Simulation summary

Task: estimate the r²SCAN+U result for CaAg2VO4 (P-1).
Answer: formation energy -2.0 eV per atom

Task: estimate the r²SCAN+rVV10 result for BeSO4 (I-4).
Answer: formation energy -2.0 eV per atom
Experiment gives it a formation enthalpy of -1201 kJ/mol (powder, 298.15 K, evaluated thermochemical table).

Q: What does r2SCAN meta-GGA give for Li3ScNi2 (P3)?
A: The formation energy is -0.2 eV per atom.

Q: What does r2SCAN meta-GGA give for GaAlS3 (Cc)?
A: The formation energy is -1.0 eV per atom.

Task: estimate the r2SCAN meta-GGA result for InZr3N5 (P63mc).
Answer: formation energy -1.4 eV per atom

Task: estimate the r²SCAN+rVV10 result for LaRuF7 (P2/c).
Answer: formation energy -3.1 eV per atom

Q: What does r2SCAN meta-GGA give for ZnBe3Mo4N8 (R3m)?
A: The formation energy is -0.8 eV per atom.

Task: estimate the r2SCAN meta-GGA result for Ba2Sb2Te5 (P21212).
Answer: formation energy -1.0 eV per atom

Task: estimate the r²SCAN+rVV10 result for Y2SnSe4 (C2/m).
Answer: formation energy -1.7 eV per atom

Task: estimate the r²SCAN+rVV10 result for BiFeO3 (P63cm).
Answer: formation energy -1.4 eV per atom

Q: What does r2SCAN meta-GGA give for Sc2MoO6 (C2/c)?
A: The formation energy is -3.1 eV per atom.

Q: What does r²SCAN+rVV10 give for LaSnTaO6 (P21/c)?
A: The formation energy is -3.0 eV per atom.

Q: What does r2SCAN meta-GGA give for SrZrSi (Pmmn)?
A: The formation energy is -0.6 eV per atom.

Q: What does r²SCAN+U give for Mg4V3O7 (R-3)?
A: The formation energy is -2.7 eV per atom.

Task: estimate the r²SCAN+rVV10 result for ZrO(NO3)2 (P21/m).
Answer: formation energy -1.3 eV per atom

Task: estimate the r²SCAN+U+rVV10 result for AuCrF7 (P-1).
Answer: formation energy -1.9 eV per atom